Simulation summary

According to r2SCAN+rVV10, ordered Hf₀.₅Zr₀.₅SnS₂Se₂ (C2/m) (in the unit cell of HfZrTi₂S₄Se₄) has a density of states N(E) averaged over approximately EF ± 0.4 eV of 0.076 states/eV per atom.

According to r2SCAN, Al₃AgAu₂Ca₃ (P6̄2m) has a volume of 22 Å3/atom.

At the PET-OMat-S (machine-learned potential) level, Pd₄FeMn₃ (P4/mmm) (remark: not the ground state) shows an elastic stiffness constant C44 of 79.42 GPa, a ν_VRH of 0.316, a longitudinal sound speed in the polycrystalline material of 4.524 km/s, a transverse wave speed cT in a polycrystalline solid of 2.347 km/s and an elastic Debye temperature θD of 318.7 K.

At the r2SCAN level, NiIrP (P4/nmm) shows an elastic stiffness constant C33 of 477.0 GPa, an elastic stiffness constant C44 of 69.15 GPa, a ν_VRH of 0.357, a longitudinal sound speed in the polycrystalline material of 5.321 km/s, a transverse wave speed cT in a polycrystalline solid of 2.509 km/s and an elastic Debye temperature θD of 366.4 K.

At the HSE06+D3(BJ) level, PtNO₂F₆ (Cmmm) (+1.6% uniaxial deformation along [010]) shows a net magnetization of 0.1 μ_B/atom.

According to MACE-MPA-0 (machine-learned potential), Mo₄Hf₃N₇ (C2/m) has a volume of 11 Å3/atom.

At the PBEsol level, Ru₁₂Mo (Im3̄) ((001) biaxial strain, ε = +0.75%) shows a volume of 14 Å3/atom.

At the PBEsol level, TiCo5 (F-43m) (+1.5% biaxial strain in the (001) plane) (remark: doubtful) shows a net magnetization of 1.1 μ_B/atom.

At the PBEsol level, CeSi₂ (I4₁/amd) (in the unit cell of PuSi₂) shows a calculated electronic band gap of 0.0 eV. In experiments on unstrained CeSi2 (I41/amd), the band gap is 0 eV (a metal, no gap).

At the rev-vdW-DF2+SOC level, FeMnS₂ (P4̄m2) ((001) biaxial strain, ε = -1%) (remark: not the ground state; doubtful: the run may have ended in a false, metastable or unconverged electronic or spin state) shows a net magnetization of 0.2 μ_B/atom.

According to LDA, Rh₅Ca (P6/mmm) has a density of states N(E) averaged over approximately EF ± 0.2 eV of 1.491 states/eV per atom.

At the PBEsol level, AlBN2 (P-4m2) (+1.5% biaxial strain in the (110) plane) shows an effective mass of electrons of 0.42 mₑ.